Compound & Space group & Case & Functional & Remark & Result & observed \\
\hline
Cs3Ta2BiO9 & P-3m1 & - & DFT-PBEsol & - & formation energy -2.02 eV/atom & - \\
D022 tantalum trialuminide & I4/mmm, No. 139 & - & PET-MAD-S 1.6 (machine-learned potential) & - & V/N 15.6 A^3/atom & volume 15.75 Å³/atom (293 K, diffraction) \\
HfZr4 & I4/m & - & DFT-PBEsol & - & V/N 22.1 A^3/atom & - \\
ordered CdGeAs$_{0.5}$P$_{1.5}$ & C2, No. 5 & +1% uniaxial strain along [100] & DD-r2SCANH & - & theoretical band-gap energy 1.33 eV & - \\
AuSbSn & F-43m, No. 216 & - & PET-OMAD-S (machine-learned potential) & - & formation energy -0.06 eV/atom & - \\
IrCuAl$_{4}$ & I422, No. 97 & - & DFT-PBEsol & - & V/N 15.0 A^3/atom & - \\
RhMn & Pm-3m, No. 221 & - & AM05 & - & electronic DOS in a window of about ±0.2 eV centered on the Fermi energy 0.799 states/eV per atom; average Fermi velocity 4.019 10⁵ m/s; spin polarization near the Fermi level 75.37 %; highest spin moment of any atom 3.358 Bohr magnetons & RhMn (tetragonal CuAu (L1_0) type, P4/mmm): ordered moment 2.3 μB (for Mn, 77 K, neutron diffraction) \\
Fe$_{2}$W & Fd-3m, No. 227 & - & DFT-PBEsol & without LO-TO splitting & highest Γ-point phonon frequency 365 1/cm & - \\
Pd3Ag & I4/mmm & - & WC & - & electronic DOS in a window of about ±0.2 eV centered on the Fermi energy 1.400 states/eV per atom; average Fermi velocity 2.369 10⁵ m/s & - \\
W$_{2}$V$_{5}$Zr & I4/mmm, No. 139 & - & PET-MAD-S 1.6 (machine-learned potential) & - & C44 41.31 GPa; Poisson's ratio (Voigt–Reuss–Hill average) 0.375; polycrystalline longitudinal sound velocity 4.855 km s⁻¹; transverse elastic wave velocity in the polycrystal 2.169 km s⁻¹; θ$_{D}$^el 294.6 K & - \\
AlCo$_{2}$La & R-3m, No. 166 & - & hybrid DFT (HSE06) & without LO-TO splitting & highest Γ-point phonon frequency 340 1/cm & - \\
Rh$_{3}$Ru$_{3}$MoTa & P-6m2, No. 187 & - & PET-OMAD-S (machine-learned potential) & - & lowest ω$_{opt}$(Γ) (< 0 if imaginary) 107.6 1/cm & - \\
Hg$_{3}$Cd$_{3}$Se$_{2}$Te$_{3}$S & Cm, No. 8 & - & DFT (LDA) & doubtful: it includes the strain energy of another functional's geometry & ΔE$_{mix}$ vs. Cm Cd$_{3}$Hg$_{3}$Se$_{2}$Te$_{4}$ and Cm Cd$_{3}$Hg$_{3}$Se$_{2}$S$_{4}$ 11.33 meV per atom & - \\
ZrTi2SSe5 & Cm & - & r2SCAN+D3(BJ) & - & average distance between Ti and its 6 nearest neighbours 2.542 Å & - \\
RhSr$_{2}$ & Fm-3m, No. 225 & - & DFT (r2SCAN) & - & V/N 32.4 A^3/atom & - \\
CuFeP & P4/nmm, No. 129 & - & DFT-PBEsol & - & electronic DOS in a window of about ±0.2 eV centered on the Fermi energy 0.475 states/eV per atom; G$_{H}$ 51.44 GPa; Hill-averaged Young's modulus 141.3 GPa; C11 293.3 GPa; C12 108.2 GPa; C13 131.4 GPa & - \\
TiSrF$_{5}$ & C2/c, No. 15 & at 1.5 GPa & PET-OMat-S (machine-learned potential) & - & lowest ω$_{opt}$(Γ) (< 0 if imaginary) 29.03 1/cm & - \\
monoclinic nickel diphosphide & - & +3% biaxial strain in the (010) plane & GAM & - & lowest ω$_{opt}$(Γ) (< 0 if imaginary) 127.4 1/cm & - \\
Ta4Mo & R-3m & - & hybrid DFT (HSE06) & - & formation energy -0.09 eV/atom & - \\
BiN$_{2}$F$_{5}$ & Immm, No. 71 & - & r2SCAN+D3(BJ) & - & cell parameter a 4.278 Å; ρ$_{calc}$ 3.908 g/cm³; mean nearest-neighbour distance 1.767 Å; shortest bond length from F to its first coordination sphere 1.963 Å; longest center-to-vertex distance in the F coordination polyhedron 2.139 Å & - \\
SrCu2Te2 & I4/mmm & - & BLYP & - & formation energy -0.62 eV/atom & - \\
rhombohedral sulphur & R-3, No. 148 & at 2 GPa & HISS & - & theoretical E$_{g}$ (direct) 3.610 eV & - \\
ordered In$_{0.6}$Ga$_{0.4}$P$_{0.6}$Sb$_{0.4}$ & R3m, No. 160 & - & DFT-PBEsol & - & V/N 26.6 A^3/atom & - \\
MgFr$_{2}$Te$_{2}$ & Ibam, No. 72 & - & DFT (r2SCAN) & - & static dielectric constant ε$_{0}$ 7.8 & - \\